[GFN1-xTB (tight binding)] Mo3ReS8 (P-6m2), at 3 GPa (remark: doubtful: it relaxed to a cell whose proportions differ from the given one's by over 8%): mean atomic volume = 16.9 Å³/atom
[vdW-DF2] hexagonal AlN (P6₃/mmc): mean atomic volume = 16.4 Å³/atom; vs observed: AlN (P63mc): volume = 10.43 Å³/atom (diffraction)
[PET-OMat-S (machine-learned potential)] monoclinic Mn₅Fe₅B₄Si₂ (Cm), (001) plane strained biaxially by -3%: mean atomic volume = 9.5 Å³/atom
[GGA-PBE] face-centered cubic Co: mean atomic volume = 11.0 Å³/atom; vs observed: volume = 11.13 Å³/atom (291 K, diffraction)